Computed values

SrEu3O4 [Pm-3m, cubic], in the unit cell of BaEu3O4 by r2SCAN -> computed E_gap 0.00 eV
ordered Zr0.25Ti0.75Si0.5Ge0.5 [Pm, monoclinic] by PBEsol -> computed E_gap 0.00 eV
Sn2GeSi [P-4m2] by PBE+D3(BJ) -> computed E_gap 0.00 eV
WO3 [Pm-3m], +2.4% uniaxial strain along [111], other dimensions held by GW (G₀W₀@PBEsol) -> computed E_gap 1.06 eV [experimental value: WO3 (P21/c): band gap 2.8 eV (n-type)]
bismuth scandate [P3m1, trigonal] by PBE0 -> computed E_gap 3.01 eV
Na3SbS4 [I-43m], +2% uniaxial strain along [111], other dimensions held by GW (G₀W₀@PBE) -> computed E_gap 3.37 eV
ordered Mg0.25Zn0.75O [P3m1, trigonal] by LDA -> computed E_gap 1.15 eV [experimental value: Mg0.25Zn0.75O (alloy, P63mc): band gap 3.83 eV (film, optical absorption)]
cubic perovskite lead metastannate [Pm-3m, cubic] by HSEsol -> computed E_gap 3.05 eV [experimental value: PbSnO3 (Fd-3m): band gap 2.8 eV (powder, UV-vis diffuse reflectance)]
lead metaantimonate [R-3m, rhombohedral] by B3LYP -> computed E_gap 3.79 eV [experimental value: PbSb2O6 (P-31m): band gap 3.54 eV (powder, UV-vis diffuse reflectance)]
RuGe [F-43m, cubic] by PBEsol -> computed E_gap 0.34 eV [experimental value: RuGe (B20 cubic, P213): band gap 0.15 eV (ceramic, electrical resistivity)]
CdMg2Se3 [P-3m1, trigonal] by PBE -> computed E_gap 0.86 eV
ordered In0.25Ga0.125Al0.625N [P3m1, trigonal], ε_biax = -0.8% in the (0001) plane by PBE -> computed E_gap 0.87 eV
KNaHI [P4mm] by GW (G₀W₀@PBE) -> computed E_gap 5.64 eV
ordered NaTa0.5Nb0.5O3 [R3, rhombohedral], ε_biax = -2% in the (0001) plane by HSE06@PBE -> computed E_gap 6.27 eV
H2CdGeO4 [Pm, monoclinic] by r2SCAN -> computed E_gap 1.98 eV
AlBNP [P3m1], -2% biaxial strain in the (0001) plane by HSE06@PBE -> computed E_gap 1.67 eV
zirconium nitride [P6_3/mmc, hexagonal], ε_biax = +3% in the (0001) plane by LDA -> computed E_gap 0.00 eV [experimental value: unstrained ZrN (Fm-3m): band gap 0 eV (a metal, no gap)]
HfZrTi2S8 [Cmm2] by LDA (remark: doubtful: the gap is so narrow that the bands may be crossed or inverted) -> computed E_gap 0.03 eV
rhombohedral LaAlO3 [R-3c], +3% biaxial strain in the (11-20) plane by HSE06@PBE -> computed E_gap 5.06 eV [experimental value: unstrained LaAlO3 (perovskite, R-3c): band gap 5.6 eV]
ordered Ga0.75Al0.25P [Pmm2, orthorhombic], uniaxial strain ∥ [001]: -3%, transverse dimensions constant by HSE06@PBE -> computed E_gap 2.00 eV
cesium copper tribromide [C222_1, orthorhombic] by PBE0 -> computed E_gap 1.24 eV [experimental value: band gap 1.8 eV (orthorhombic, face-sharing octahedral dimers, powder, 300 K, diffuse reflectance UV-Vis)]
InAl2N3 [Cmc2_1, orthorhombic] by PBEsol -> computed E_gap 2.08 eV
CuPt-ordered In0.5Ga0.5P, ε_biax = +1.5% in the (0001) plane by mBJ -> computed E_gap 1.39 eV [experimental value: unstrained In0.5Ga0.5P (CuPt-ordered, R3m): band gap 1.85 eV (298 K, ordered alloy, smallest gap observed)]
PtPd2NiSi2 [P-4m2] by PBE -> computed E_gap 0.00 eV
Ba3ZrSn2O9 [P4/mmm, tetragonal], ε_biax = +1.2% in the (001) plane by PBE0@PBE -> computed E_gap 3.35 eV
ordered Na0.75Li0.25S [P-3m1, trigonal], ε_biax = +2.4% in the (0001) plane by GW (G₀W₀@PBE) -> computed E_gap 3.01 eV
magnesium germanium nitride [R3m, rhombohedral] by HSE03 -> computed E_gap 1.41 eV [experimental value: MgGeN2 (Pna21): band gap 4.28 eV (film, optical transmittance)]
NbMo2GeSi5 [Cm, monoclinic] by revTPSS -> computed E_gap 0.00 eV
WZ indium phosphide by HSE06@PBE -> computed E_gap 1.31 eV [experimental value: InP (P63mc): band gap 1.42 eV (nanostructure, 300 K, photoluminescence)]
germanium carbide [P-6m2, hexagonal] by rev-vdW-DF2 -> computed E_gap 0.00 eV
TaTiSi2 [R-3m, rhombohedral], in the unit cell of WTiSi2 by LDA -> computed E_gap 0.00 eV
Cd2ZnF6 [Immm, orthorhombic] by PBEsol -> computed E_gap 2.95 eV